We ran r2SCAN+D3(BJ) on diamond cubic tin and found that its average volume per atom is 34.7 A^3/atom. Experimentally, it has a volume of 34.19 Å³/atom (diffraction).

When Al5GaInAs7 in Cm (-2% uniaxial strain along [010]) is calculated with GFN1-xTB (tight binding), the average volume per atom is 22.3 A^3/atom.

When CdAu3 in Pm-3m (at 12 GPa) is calculated with AM05, the average volume per atom is 16.3 A^3/atom. Experimentally, CdAu3 (P4/mmm) at ambient pressure has a volume of 17.46 Å³/atom (diffraction).

We ran PBE on Al6ZrBa in P4/mmm and found that its average volume per atom is 20.9 A^3/atom.